Simulation summary

## NiSi$_{2}$ (nickel disilicide) [Fm-3m]
WC results
electronic density of states near the Fermi level (within about 0.2 eV): 0.304 states/eV per atom
Fermi-surface average of v$_{F}$: 6.846 10⁵ m/s

## rock-salt NbC [Fm-3m]
LDA results
mean atomic volume: 10.9 Å^3/atom
lab value: volume = 11.16 Å³/atom (diffraction)

## ordered Hf$_{0.5}$Zr$_{0.25}$Ti$_{0.25}$O$_{2}$ [C222], +1.5% biaxial strain in the (001) plane, other dimensions held
r2SCAN results
remark: without LO-TO splitting
ω$_{max}$(Γ): 803 1/cm

## Mo$_{4}$Ag [Fmmm], +1.5% uniaxial strain along [010]
PBE results
mean atomic volume: 16.3 Å^3/atom

## LiAg [P3m1], +3% uniaxial strain along [11-20]
PBE results
electronic density of states near the Fermi level (within about 0.2 eV): 0.342 states/eV per atom
Fermi-surface average of v$_{F}$: 9.478 10⁵ m/s

## Li$_{6}$NBr$_{3}$ [I4/m], -4.5% uniaxial strain along [100]
r2SCAN results
remark: doubtful
harmonic mean of the directional hole effective masses: 2.599 mₑ

## CoNiSi4 [P4/mmm], -2.4% uniaxial strain along [100], other dimensions held
PBE results
electronic density of states near the Fermi level (within about 0.2 eV): 0.175 states/eV per atom

## TiHfCN [R3m], +2.4% uniaxial strain along [1-100]
PBE results
average Poisson strain: -0.474 %

## AuF2 [Pbca]
LDA results
remark: doubtful
mean atomic volume: 13.8 Å^3/atom

## HfZrSiO$_{6}$ [P3m1]
MACE-MPA-0 (machine-learned potential) results
mean atomic volume: 10.1 Å^3/atom

## Pb$_{3}$PSb [P2], P2 order
WC results
remark: doubtful: it includes the strain energy of another functional's geometry
E$_{f}$: 0.21 eV atom⁻¹

## Al3PAs2 [Imm2], +1% uniaxial strain along [010]
PBEsol results
harmonic mean of the directional hole effective masses: 0.269 mₑ
strain energy: 0.746 meV/atom
uniaxial stress σ (positive in tension): 1.083 GPa